We ran DFT-PBEsol on Ca2Hf2GeCl5 (Immm) and found that its computed band gap is 0.00 eV.

When CoPdSi₄ (R-3m) is calculated with SCAN, the computed band gap is 0.00 eV.

When low-temperature argyrodite Ag₈SnSe₆ is calculated with DFT-PBEsol, the computed band gap is 0.00 eV. When it is measured, the optical gap is 0.83 eV (β', 295 K, absorption edge).

When cubic CsCaBr₃ is calculated with DFT-PBE, the computed band gap is 4.38 eV.

We ran DFT-PBE on PtNi₅ (Pmmm) (-2% axial strain in the [001] direction) and found that its computed band gap is 0.00 eV.

We ran LDA (VWN) on Ir4NiSi10 (I4/m) and found that its computed band gap is 0.00 eV.

We ran SCAN on LiZnGa₂ (P2/m) (lattice parameters set to LiCdGa₂ values) and found that its computed band gap is 0.00 eV.

When MoTaSe₄ (P-6m2) is calculated with MS2, the computed band gap is 0.00 eV.

When ordered Mg₀.₂₅Zn₀.₇₅O (P3m1) is calculated with r²SCANh, the computed band gap is 2.58 eV. In the lab, Mg0.25Zn0.75O (alloy, wurtzite, P63mc) shows a band gap of 3.8 eV (film, 300 K, optical absorption).

When MgBi₂TiO₆ (R3) is calculated with DFT-r2SCAN, the computed band gap is 3.00 eV.

We ran DFT-r2SCAN on TaWS2Se2 (P3m1) (-1.5% biaxial strain in the (0001) plane) and found that its computed band gap is 0.00 eV.

We ran DFT-PBE on ZrAgZnC₂ (I-4m2) and found that its computed band gap is 0.00 eV.